{"formula": "Mo", "sg": "Im-3m, no. 229", "observed": "volume = 15.59 Å³/atom (diffraction)", "xc": "GGA-PBE", "volume per atom [Å³ per atom]": 15.8}
{"formula": "Al2Ir", "sg": "P4/mmm", "xc": "GGA-PBEsol", "volume per atom [Å³ per atom]": 16.9}
{"formula": "rock-salt LuS", "sg": "Fm-3m", "case": "+0.75% biaxial strain in the (001) plane", "observed": "unstrained LuS (Fm-3m): volume = 19.12 Å³/atom (diffraction)", "xc": "PET-OMat-S (machine-learned potential)", "volume per atom [Å³ per atom]": 19.7}
{"formula": "A15 AuTa3", "observed": "volume = 17.78 Å³/atom (diffraction)", "xc": "DFT-LDA", "volume per atom [Å³ per atom]": 16.8}